lead zirconium oxide in Pnma, under uniaxial strain of +3% in the [010] direction, other dimensions fixed by PBEsol => E_strained − E_unstrained 9.126 meV per atom, uniaxial stress (+ tensile, − compressive) 7.170 GPa
ordered Hf0.25Zr0.25Ti0.5Si in Pmmm, under 3 GPa by PBEsol => volume 15.4 Å³ per atom
Ta3Sn in Pm-3n by PBEsol => volume 18.2 Å³ per atom; vs experiment: volume 18.36 Å³/atom (diffraction)
CSi7 in R3, +0.8% isotropic strain within the (0001) plane by GFN1-xTB (tight binding) => near-Fermi-level density of states (DOS, window half-width ≈ 0.2 eV) 0.127 states/eV per atom, E_strained − E_unstrained 1.056 meV per atom, mean biaxial stress (tension positive) 1.282 GPa
PdCoSn2 in Pnnm by MACE-MPA-0 (machine-learned potential) (remark: without LO-TO splitting) => highest phonon wavenumber at q = 0 (without LO–TO splitting) 202 1/cm
WMoTe4 in P-6m2 by rev-vdW-DF2 => volume 25.4 Å³ per atom
4H-carborundum in P63mc, initial space group P63mc, form 2 by revPBE => computed bandgap 2.23 eV; vs experiment: band gap 3.26 eV (4H polytype)
NbTi3O8 in P2/m by GFN1-xTB (tight binding) => near-Fermi-level density of states (DOS, window half-width ≈ 0.4 eV) 0.338 states/eV per atom, total energy with respect to the C2/m structure -20.82 meV per atom
MoReS3Se in Pmm2 by PBE+D3(BJ) => volume 17.6 Å³ per atom
manganese(II) titanate-I by PBE+U => cell length a 5.184 Å, unit-cell parameter c 14.48 Å; vs experiment: a = 5.155, c = 14.18 Å (pyrophanite, ilmenite type, 298 K, X-ray diffraction)
In2Ga3AlN6 in Cm, +3% isotropic strain within the (001) plane by SevenNet-l3i5 (machine-learned potential) => E_strained − E_unstrained 18.24 meV per atom, mean biaxial stress (tension positive) 7.309 GPa
ilmenite sodium niobium oxide, +2% uniaxial strain parallel to [11-20] by HSE06@PBE => computed minimum direct energy gap 5.923 eV; vs experiment: unstrained NaNbO3 (Pbcm): smallest direct gap 4.45 eV (295 K, spectroscopic ellipsometry)
W3VS7Se in P3m1, +2% biaxial strain in the (0001) plane by PBE+D3(BJ) => computed bandgap 0.00 eV
HfZrN2 in P4/mmm, on the lattice of HfTiN2 by LAK => near-Fermi-level density of states (DOS, window half-width ≈ 0.2 eV) 0.277 states/eV per atom, average electron speed at the Fermi level 10.98 10⁵ m/s
InBSb2 in P-4m2, -1.5% uniaxial strain parallel to [001] by r2SCAN => E_strained − E_unstrained 1.589 meV per atom, uniaxial stress (+ tensile, − compressive) -1.278 GPa
ordered AlAs0.5Sb0.5 in R3m, -0.75% isotropic strain within the (0001) plane by PET-OMat-S (machine-learned potential) (remark: without LO-TO splitting) => highest phonon wavenumber at q = 0 (without LO–TO splitting) 351 1/cm
lithium bismuthate in R-3c by PBE => mass density 7.053 g/cc, mean distance to the closest neighbouring atom 1.968 Å, cell length a 5.456 Å, unit-cell parameter c 14.46 Å, average Bi-site bond length (6 nearest neighbors) 2.139 Å
ordered Si0.5Ge0.5 in P21/m, +2.4% (001) biaxial strain, out-of-plane dimension fixed by PBEsol (remark: doubtful: the gap is so narrow that the bands may be inverted) => directional harmonic mean hole mass ⟨1/mh*⟩⁻¹ 0.118 m_e
SnSe2, sheet, +6% biaxial strain in its plane by PBEsol => electron band mass 0.36 m_e
WSTe, sheet by HSE06 (remark: doubtful) => EA 3.56 eV
tetragonal barium titanium oxide by r2SCAN (remark: doubtful) => min. NN distance for Ti 1.821 Å
ordered Ga0.5Al0.5N in Cm, ordered, space group Cm, 56% unlike pairs by PET-OMAD-S+D3(BJ) (machine-learned potential) => volume 10.7 Å³ per atom
silicon dioxide in Cc, under uniaxial strain of -4.5% in the [100] direction, other dimensions fixed by PBE+D3 (remark: doubtful) => directional harmonic mean hole mass ⟨1/mh*⟩⁻¹ 3.284 m_e
TaMoS2Te2 in P3m1 by optB88-vdW => volume 23.0 Å³ per atom
Ni11Ge2Se4 in P4mm by rev-vdW-DF2 => volume 13.9 Å³ per atom
Li6CoCl8 in Fm-3m, -3.6% biaxial strain in the (001) plane by PBE => volume 17.5 Å³ per atom; vs experiment: unstrained Li6CoCl8 (Fm-3m): volume 17.99 Å³/atom (diffraction)
ScGa2AlO6 in R3, -0.75% biaxial strain in the (0001) plane by PBEsol => lowest zone-center optical phonon frequency (negative if imaginary) 174.2 1/cm, average high-frequency dielectric constant 4.214, polarization-averaged long-wavelength refractive index 2.053, extraordinary minus ordinary refractive index -0.049
inverse spinel dizinc stannate in Imma by HSE06@PBE => computed minimum direct energy gap 2.813 eV
cubic perovskite calcium titanium oxide by revPBE => electron band mass 0.59 m_e
Hf2Si2PI in P4mm, +1% uniaxial strain along [001] by PBEsol => volume 18.8 Å³ per atom
KEuHfMoO6 in F-43m by PBE+U => net magnetization 0.70 Bohr magnetons per atom
CdZn5O6 in P3m1, -0.5% isotropic strain within the (0001) plane by PBE => E_strained − E_unstrained 0.307 meV per atom, mean biaxial stress (tension positive) -0.946 GPa